When hexagonal SrNaSb [P-62m] is calculated with HSE06, the computed electronic band gap is 1.6 eV. Measurements on MgTe (P63mc) find a volume of 32.42 Å³/atom (diffraction). We ran r2SCAN+rVV10 on cubic MgTe [Pm-3n] and found that its volume is 41 Å^3/atom. When MgVO2 [I41/amd] is calculated with r2SCANh, the computed smallest direct gap is 3.62 eV and the mass per unit volume is 4.64 g cm⁻³. We ran r²SCAN on Hf2NbO6 [P21/c] and found that its mass per unit volume is 8.87 g cm⁻³, its ΔE vs. competing phases is 22 meV atom⁻¹, its cohesive energy (E<sub>coh</sub>) is 7.47 eV atom⁻¹ and its electronic density of states at the Fermi level N(E<sub>F</sub>) is 0.04 per eV per atom. When orthorhombic ZrY<sub>4</sub>Si [Cmcm] is calculated with r²SCAN (remark: the magnetic order is undecided), the net spin moment is 0.1 μB/atom. We ran r2SCAN+rVV10 on tetragonal Al<sub>3</sub>YS<sub>6</sub> [I4<sub>1</sub>/acd] and found that its formation energy from the elements is -1.4 eV atom⁻¹. We ran r²SCAN on AlOsO4 [P-421m] and found that its mass per unit volume is 7.86 g cm⁻³, its ΔE vs. competing phases is -2 meV atom⁻¹ and its cohesive energy (E<sub>coh</sub>) is 5.86 eV atom⁻¹. We ran r2SCAN+U on Ru2VO4F2 [C2/m] and found that its formation energy from the elements is -1.6 eV atom⁻¹. When monoclinic SnFeV [Cm] is calculated with r²SCAN, the net spin moment is 0.0 μB/atom. When orthorhombic MnNbAs(112) surface [Pnma] is calculated with r²SCAN, the surface energy is 1.4 J/m^2. We ran r2SCAN+U on orthorhombic FeAgRbF<sub>6</sub> [Imma] and found that its net spin moment is 0.0 μB/atom. We ran r2SCAN+rVV10 on Mg2Sc2O5 [Cmcm] and found that its computed smallest direct gap is 4.21 eV. We ran r²SCAN on orthorhombic In<sub>2</sub>CuGe<sub>2</sub>N<sub>5</sub> [Pna2<sub>1</sub>] and found that its formation energy from the elements is -0.1 eV atom⁻¹. We ran r2SCAN+rVV10 on a (001)-oriented CoEr6Br10 surface [#2] and found that its surface energy is 0.2 J/m^2. We ran r²SCAN on hexagonal Al<sub>9</sub>Mn<sub>3</sub>Nb [P6<sub>3</sub>/mmc] and found that its volume is 15 Å^3/atom. When monoclinic Fe<sub>3</sub>NiO<sub>5</sub>F [C2] is calculated with r2SCAN+U, the mass per unit volume is 5.27 g cm⁻³ and the ΔE vs. competing phases is 29 meV atom⁻¹. When orthorhombic VYLiO<sub>4</sub> [Pmc2<sub>1</sub>] is calculated with r2SCAN+U, the volume is 10 Å^3/atom. We ran GGA-PBEsol on tetragonal Ni<sub>9</sub>Hf<sub>2</sub>Ge [P4/mmm] and found that its mass per unit volume is 11.10 g cm⁻³, its ΔE vs. competing phases is 16 meV atom⁻¹ and its electronic density of states at the Fermi level N(E<sub>F</sub>) is 0.15 per eV per atom. We ran r²SCAN on PtSiSb2 [P21/c] and found that its mass per unit volume is 8.34 g cm⁻³, its ΔE vs. competing phases is 49 meV atom⁻¹, its cohesive energy (E<sub>coh</sub>) is 4.21 eV atom⁻¹ and its electronic density of states at the Fermi level N(E<sub>F</sub>) is 0.00 per eV per atom. We ran r2SCAN+rVV10 on Ti2Au5As2 [Cmcm] and found that its mass per unit volume is 12.92 g cm⁻³, its ΔE vs. competing phases is 44 meV atom⁻¹, its cohesive energy (E<sub>coh</sub>) is 4.33 eV atom⁻¹ and its electronic density of states at the Fermi level N(E<sub>F</sub>) is 0.48 per eV per atom. When tetragonal Mn<sub>6</sub>V<sub>3</sub>Nb [P4/mmm] is calculated with r²SCAN, the K<sub>0</sub> is 103 GPa. We ran r2SCAN+rVV10 on monoclinic Fe<sub>6</sub>Bi<sub>5</sub>CsO<sub>17</sub> [C2] and found that its largest site-resolved magnetic moment is 3.58 μB, its saturation magnetisation μ_0M_s is 0.00 T and its E(lowest non-FM order) − E(FM) is -325 meV per magnetic atom. When Ta5N3 [P21] is calculated with r²SCAN, the net spin moment is 0.0 μB/atom. Measurements on LaTe (Fm-3m) find a formation enthalpy of -279.2 kJ/mol (298 K, Knudsen effusion mass spectrometry). When rock-salt LaTe [Fm-3m] is calculated with SCAN, the formation energy from the elements is -1.7 eV atom⁻¹.